DFT results

compound	symmetry	system	functional	remark	result	measured
GePbSSe	Pmc2_1, orthorhombic	(010) in-plane biaxial strain of -1.5%	GGA-PBEsol	-	theoretical band gap Eg 0.7 eV	-
KZnAs	P63/mmc	-	revPBE	doubtful: it includes the strain energy of another functional's geometry	formation enthalpy -0.5 eV/atom	-
Co2NiSi6	I4/mmm	-	DFT-LDA	-	DOS near EF (about ±0.2 eV) 0.237 states/eV per atom	-
Al2CdO6Si	P-3m1, trigonal	-	rSCAN	-	harmonic mean of the directional hole effective masses 1.381 m₀	-
Ga6Te3Se2S	-	sheet	DFT-LDA	doubtful	E_vac − E_CBM 4.3 eV	-
I2La	-	2D slab	GGA-PBE	-	DOS near EF (about ±0.2 eV) 0.329 states/eV per atom	-
Sn2WSiO8	R3m	-	GGA-PBEsol	-	volume per atom 27 A^3/atom	-
ordered WS0.5Se1.5	P3m1, trigonal	uniaxially strained by +0.75% along [1-100]	r2SCAN+rVV10	-	E_strain 0.685 meV per atom; uniaxial stress (+ tensile, − compressive) 1.506 GPa	-
AlSe	C2/m, monoclinic	-	PBEsol+D3(BJ)	-	harmonic mean of the directional hole effective masses 0.444 m₀	-
Zr2CN	C2/m	+2.4% biaxial strain in the (001) plane	PET-MAD-S 1.6 (machine-learned potential)	-	E_strain 21.42 meV per atom; average in-plane stress (tensile positive) 10.82 GPa	-
Hf2V2Si3Ge	Pm	+0.8% biaxial strain in the (001) plane	SevenNet-0 (machine-learned potential)	-	E_strain 0.619 meV per atom; average in-plane stress (tensile positive) 0.769 GPa	-
O2Ti	Pnma, orthorhombic	-	GGA-PBEsol	-	longest Ti bond length in the first coordination shell 1.981 Å	-
Co5Cu3	P-6m2, hexagonal	(0001) plane strained biaxially by +2.4%, remaining dimensions unchanged	GGA-PBE	doubtful	E_strain 14.82 meV per atom	-
K2O4W	C2/m, monoclinic	(001) in-plane biaxial strain of +1.6%	GGA-PBEsol	-	theoretical band gap Eg 4.5 eV	-
fct FePt	-	-	GGA-PBE	-	magnetic moment per atom 1.6 Bohr magnetons per atom	net moment = 1.7 μB/atom
CuLaO4Sr	Cmmm, orthorhombic	-	r²SCAN	-	theoretical band gap Eg 0.0 eV	-
ordered Sn0.25Si0.25Ge0.5	Fmm2, orthorhombic	(001) plane strained biaxially by +3%, remaining dimensions unchanged	PET-OMAD-S (machine-learned potential)	-	E_strain 17.91 meV per atom; average in-plane stress (tensile positive) 3.390 GPa	-
Mg3Al2N4	C2/c	+3% biaxial strain in the (100) plane	SevenNet-0 (machine-learned potential)	-	volume per atom 11 A^3/atom	-
GdLaPd4	F-43m, cubic	-	GGA-PBEsol	-	magnetic moment per atom 1.2 Bohr magnetons per atom	-
AgB2CoGd	I-4m2, tetragonal	-	GGA-PBEsol	-	density ρ 9.166 g/cc; average nearest-neighbour interatomic distance 2.186 Å; a-axis length 3.713 Å; lattice parameter c 9.083 Å; average nearest-neighbor distance at the 16-coordinate Gd site 2.851 Å	-
Sb	Cmmm	-	WC	-	DOS near EF (about ±0.4 eV) 0.540 states/eV per atom	-
CdHg2S6Zn3	Cm, monoclinic	-	SevenNet-l3i5+D3(BJ) (machine-learned potential)	without LO-TO splitting	highest optical phonon frequency at Γ 315 1/cm	-
TiSnS4	Imma	+1% uniaxial strain along [010]	GGA-PBE	-	longest Ti bond length in the first coordination shell 2.491 Å; mean ε_trans -0.258 %	-
Li	Fm-3m	+2% biaxial strain in the (111) plane	PW91	-	volume per atom 21 A^3/atom	unstrained Li (Fm-3m): volume = 21.35 Å³/atom (diffraction)